DFT results

ZrMoN₂(010) slab (space group Pnma, No. 62), 6.1 Å film
functional: r2SCAN+SOC
work function φ: 3.7 eV

Ca₂HgBr₆ (space group C2/m, No. 12), sheet, 2 layers
functional: TASK
ionization potential: 7.7 eV

Pd₃AuSn, (001) film, about 9 Å thick (on the ordered crystal's own axes), with In for the outermost Sn
functional: HSE06
work function φ: 4.8 eV

L21 FeCo₂Ga, Cr incorporated on the Fe sublattice, 25% Cr
functional: PBEsol+DMFT
highest long-lived on-site d-electron moment in the paramagnetic (PM) phase: 2.560 Bohr magnetons
largest instantaneous d-shell magnetic moment: 2.979 Bohr magnetons

La₂Ru₂Al(100) slab (space group Immm, No. 71), 8.0 Å film
functional: r2SCAN
⟨dNN⟩: 2.586 Å
film thickness (nucleus to nucleus): 6.288 Å
smallest interatomic separation: 2.399 Å

aluminium niobate (AlNbO₄) (space group C2/c, No. 15), (010) surface, 5.0 Å film
functional: PBEsol
surface formation energy: 1.7 J/m2

RuPt₅Pd₄ (space group P4/mmm, No. 123)
functional: N12
mean density of states in a window of roughly ±0.2 eV centred on EF: 1.663 states/eV per atom

rhenium ditelluride (ReTe₂), (001) film, about 13 Å thick, with S for the outermost Te
functional: HSE06
calculated Eg: 0.0 eV

Na₂TlBiI₆ (space group R3, No. 146), neutral H interstitial defect, 30-atom cell, from the pure elements
functional: r2SCAN+D3(BJ)
remark: doubtful: it includes the strain energy of another functional's geometry
formation energy: 1.6 eV

La2InGe (space group Amm2), (010) surface, 4.6 Å film
functional: PBEsol
work function φ: 3.0 eV

CaHgBr₂(11-20) slab (space group R-3m, No. 166), 10.4 Å film
functional: HISS
ionization potential: 5.8 eV

La₂Ni₂Au(100) slab (space group Cmmm, No. 65), 7.8 Å film
functional: HSE06
remark: doubtful: it includes the strain energy of another functional's geometry
surface formation energy: 1.1 J/m2

Ca2Al2O5 (space group Ima2), Y substituting for Ca, 1 in 8
functional: HSE06
substitutional energy: 0.7 eV

Ti₂Ge(11-20) slab (space group P6₃/mmc, No. 194), 13.4 Å film
functional: r2SCAN-L
work function φ: 4.2 eV

ZrRhP (space group Pnma), Fe substituting for Rh, 1 in 8
functional: r2SCAN
lattice constant a: 6.491 Å
lattice constant b: 3.793 Å
c-axis lattice parameter: 7.366 Å
average distance from the dopant site to its 12 nearest neighbors: 2.723 Å
volumetric strain based on volume per atom: -1.127 %

α-cristobalite silicon dioxide (space group P4₁2₁2, No. 92)
functional: PET-MAD-S 1.6 (machine-learned potential)
mean atomic volume: 14 Å3/atom
expt.: volume = 14.27 Å³/atom (296 K, diffraction)

orthorhombic-I ZrO2 (space group Pbca), (010) surface, 10.0 Å film
functional: HSE06
⟨dNN⟩: 2.055 Å
film thickness (nucleus to nucleus): 9.261 Å
smallest interatomic separation: 1.966 Å

Mn5Si3-type Y₅Si₃, Mn incorporated on the Si sublattice, 1 in 12
functional: HSEsol
mean density of states in a window of roughly ±0.4 eV centred on EF: 0.493 states/eV per atom
spin polarization near the Fermi level: -7.13 %
total spin magnetic moment of the cell: 1.642 Bohr magnetons
max. atomic spin moment ms: 4.217 Bohr magnetons

TiPd2Sn, (100) film, about 8 Å thick ({110} on the underlying tetragonal axes), with Rh for the outermost Pd
functional: HSE06
net magnetization: 0.2 μB/atom

Cd5S3Se2 (space group Cm), P substituting for S (site 1 of 2), 1 in 9
functional: r2SCAN
remark: doubtful
total spin magnetic moment of the cell: 0.470 Bohr magnetons
max. atomic spin moment ms: 0.133 Bohr magnetons

CaAs(10-10) slab (space group P-62m, No. 189), 11.3 Å film
functional: PBEsol
surface formation energy: 0.9 J/m2

Ca₂BiSb (space group R3m, No. 160), neutral vacant Ca site (site 2 of 2), 32-atom cell, from the pure elements
functional: HSE06
remark: doubtful: it includes the strain energy of another functional's geometry
formation energy: 3.0 eV

CdI2-type zirconium ditelluride, Pb incorporated on the Zr sublattice, 1 in 9
functional: HISS
mean density of states in a window of roughly ±0.4 eV centred on EF: 0.267 states/eV per atom

YNiSiN, (100) film, about 7 Å thick (on the ordered crystal's own axes), with Fe for the outermost Ni
functional: HSE06
net magnetization: 0.2 μB/atom